compound, space group, system, method, volume [Å³/atom], expt.
Ga2Al3P5, Cm, -0.75% uniaxial strain along [100], rSCAN, 20, -
CrMo5Ta6, Immm, (010) in-plane biaxial strain of -1.5%, HSE06 hybrid DFT, 16, -
Al4NiPtRu2, P4mm, -, MACE-MPA-0 (machine-learned potential), 13, -
MoNbSe4, P-3m1, uniaxially strained by -0.75% along [11-20], rev-vdW-DF2, 21, -
C2InSnTa4, P-6m2, -, r2SCAN meta-GGA, 16, -
CuF6Sr2, Cmce, uniaxially strained by -1% along [100], DFT (PBEsol), 15, unstrained CuF6Sr2 (Cmce): volume = 14.88 Å³/atom (diffraction)
HfInZr2, P4/mmm, -, PET-OMat-S (machine-learned potential), 22, -
CdCs4Sn2Zn, C2/m, -, MACE-MPA-0 (machine-learned potential), 45, -